Calculated properties

crystal  space group  system  measured  method  remark  result
Sc₂SbBi  P6₃/mmc  under biaxial strain of +1% in the (0001) plane  -  r2SCAN  -  density of electronic states g(E) within roughly 0.2 eV on either side of the Fermi level 0.185 states/eV per atom; strain energy 1.730 meV atom⁻¹; average in-plane normal stress (+ tensile, − compressive) 1.044 GPa
B4AsP3  P-43m  -  -  GFN1-xTB (tight binding)  -  bulk modulus B0 159 GPa
LaAuGa₂  R3̄m  under biaxial strain of -1.5% in the (0001) plane  -  HSE06  -  density of electronic states g(E) within roughly 0.2 eV on either side of the Fermi level 0.384 states/eV per atom; mean Fermi speed 7.059 10⁵ m/s; strain energy 6.139 meV atom⁻¹; average in-plane normal stress (+ tensile, − compressive) -2.958 GPa
CaPt₃Cu₂  P6/mmm  -  -  PET-OMat-S (machine-learned potential)  -  cell volume per atom 17.3 Å^3/atom
CaCl2-type PtO₂  -  -1.5% [001] uniaxial strain  unstrained PtO2 (α, P-3m1): highest zone-centre phonon 560 cm⁻¹ (Eg, highest of Raman-active modes only, Raman scattering)  WC  without LO-TO splitting  highest-frequency Γ mode without LO–TO splitting 707 cm^-1
K₂Au₂ICl₃  Cm  -  -  PBEsol  -  transverse wave speed cT in a polycrystalline solid 0.725 km/s; Debye temperature derived from elastic moduli 73.01 K
ordered Ga₀.₂₅Al₀.₇₅N  P3m1  -0.75% [0001] uniaxial strain  Ga0.25Al0.75N (alloy, P63mc): band gap 5.2 eV (film, doped, 295 K, photoluminescence)  TASK  -  theoretical minimum direct energy gap 4.817 eV
SrMgPdSnGe  C222₁  -  -  r2SCAN  -  cell volume per atom 23.0 Å^3/atom